{"compound": "Cs2MgGe", "space_group": "#63", "method": "DFT-LDA", "energy of formation [eV/atom]": -0.23}
{"compound": "cotunnite (lead(II) chloride)", "space_group": "#62", "method": "HSE06 hybrid DFT", "volume [Å³/atom]": 27.6, "observed": "volume = 25.91 Å³/atom (diffraction)"}
{"compound": "Fe2Co5Zn", "space_group": "#139", "method": "MACE-MPA-0 (machine-learned potential)", "bulk modulus [GPa]": 186}
{"compound": "ruthenium metal (Ru)", "system": "-1.5% uniaxial deformation along [11-20]", "method": "HSE06 hybrid DFT", "calculated band gap [eV]": 0.00, "observed": "unstrained Ru (hexagonal, P63/mmc): band gap = 0 eV (a metal, no gap)"}
{"compound": "C10H6Cl2AuI4N2", "space_group": "#2", "method": "rVV10", "volume [Å³/atom]": 17.6}
{"compound": "Y2FeC2", "space_group": "#12", "system": "-1.5% isotropic strain within the (001) plane", "method": "r2SCAN meta-GGA", "calculated band gap [eV]": 0.00}
{"compound": "BaCaCdP2", "space_group": "#36", "method": "GLLB-SC", "calculated band gap [eV]": 2.01}
{"compound": "Mo2CrPdN", "space_group": "P4/mmm", "method": "MACE-MPA-0 (machine-learned potential)", "energy of formation [eV/atom]": -0.18}
{"compound": "Sc2O2Se", "space_group": "#71", "method": "PBE0", "volume [Å³/atom]": 16.6}
{"compound": "BaNa2SiS3Se", "space_group": "#1", "method": "SCAN", "calculated band gap [eV]": 3.16}
{"compound": "BaSi2", "space_group": "P4332", "method": "r2SCAN meta-GGA", "remark": "without LO-TO splitting", "top optical phonon [cm-1]": 351, "observed": "BaSi2 (orthorhombic, Pnma): highest zone-centre phonon = 486 cm⁻¹ (film, Raman microscopy)"}
{"compound": "WReSe4", "system": "sheet", "method": "DFT-LDA", "work function [eV]": 4.49}
{"compound": "PtF2", "space_group": "Pa-3", "method": "BEEF-vdW", "energy of formation [eV/atom]": -0.73}
{"compound": "platinum ditelluride (PtTe2)", "space_group": "#205", "method": "r2SCAN meta-GGA", "shear modulus (Hill average) [GPa]": 28.89, "Young's modulus (Hill average) [GPa]": 79.03, "elastic constant C11 [GPa]": 138.4, "elastic constant C12 [GPa]": 80.36, "elastic constant C44 [GPa]": 28.79, "Poisson's ratio (Hill average)": 0.368}
{"compound": "Zr5TeS3", "space_group": "#8", "method": "SCAN+rVV10", "remark": "doubtful: it includes the strain energy of another functional's geometry", "energy of formation [eV/atom]": -1.35}
{"compound": "ZnLa2MnO6", "space_group": "R-3", "method": "r2SCAN meta-GGA", "volume [Å³/atom]": 11.8}
{"compound": "SnGeSi3", "space_group": "C2/m", "method": "HSE06 hybrid DFT", "calculated band gap [eV]": 0.88}
{"compound": "Rh7Tl", "space_group": "Fm-3m", "method": "HSE06 hybrid DFT", "bulk modulus [GPa]": 250}
{"compound": "MoPtSe2Te2", "space_group": "P-3m1", "method": "r²SCAN+rVV10", "calculated band gap [eV]": 0.00}
{"compound": "Hf8Ru3Pd", "space_group": "#123", "method": "r2SCAN meta-GGA", "elastic constant C44 [GPa]": 76.83, "Poisson's ratio (Hill average)": 0.292, "longitudinal speed of sound in a polycrystal [km/s]": 4.286, "transverse speed of sound in a polycrystal [km/s]": 2.324, "elastic Debye temperature [K]": 291.1}
{"compound": "Nd2Cu2Cd", "space_group": "#71", "method": "DFT (PBEsol)", "energy of formation [eV/atom]": -0.19}
{"compound": "RbAg2TlSe2", "space_group": "P-3m1", "system": "P-3m1 order with 62% unlike pairs", "method": "DFT (PBEsol)", "energy of formation [eV/atom]": -0.43}
{"compound": "magnesium dichloride (MgCl2)", "system": "nanosheet", "method": "HSE12s", "remark": "without LO-TO splitting", "top optical phonon [cm-1]": 402}
{"compound": "Cr4Zn2CS", "space_group": "#164", "method": "DFT (PBEsol)", "remark": "not the ground state", "bulk modulus [GPa]": 171}
{"compound": "Ac2SeTeF2", "space_group": "#164", "method": "M06-SX", "mean electron mass [m_e]": 0.31}
{"compound": "CaTiSeO6", "space_group": "#149", "method": "SevenNet-l3i5 (machine-learned potential)", "shear modulus (Hill average) [GPa]": 45.55, "Young's modulus (Hill average) [GPa]": 119.0, "elastic constant C11 [GPa]": 224.0, "elastic constant C12 [GPa]": 111.1, "elastic constant C13 [GPa]": 51.21, "elastic constant C33 [GPa]": 120.2}
{"compound": "C7H9NO2S", "space_group": "#1", "system": "+1.5% isotropic strain within the (100) plane", "method": "revM11", "calculated band gap [eV]": 10.46}
{"compound": "GdIn4", "space_group": "#11", "method": "HSE06 hybrid DFT", "density of states within about 0.2 eV of the Fermi level [states/eV per atom]": 0.333, "spin polarisation near the Fermi level [%]": -7.26, "largest spin moment on one atom [μB]": 7.241}
{"compound": "Rb4HfSe4", "space_group": "I-42m", "method": "GW (G₀W₀@r²SCAN)", "calculated smallest direct gap [eV]": 4.122}
{"compound": "TaOsAgO6", "space_group": "#149", "system": "-1% isotropic strain within the (0001) plane", "method": "r2SCAN meta-GGA", "density of states within about 0.2 eV of the Fermi level [states/eV per atom]": 0.246, "spin polarisation near the Fermi level [%]": 99.86, "largest spin moment on one atom [μB]": 1.586, "energy relative to the unstrained cell [meV/atom]": 2.371, "mean in-plane stress, positive in tension [GPa]": -2.785}
{"compound": "corundum-type indium(III) sulfide", "system": "-1% uniaxial deformation along [11-20]", "method": "r2SCAN meta-GGA", "volume [Å³/atom]": 22.3, "observed": "unstrained In2S3 (R-3c): volume = 21.83 Å³/atom (diffraction)"}
{"compound": "Cu2InGaS4", "space_group": "#121", "method": "r2SCAN meta-GGA", "median energy of the optical transitions [eV]": 5.177}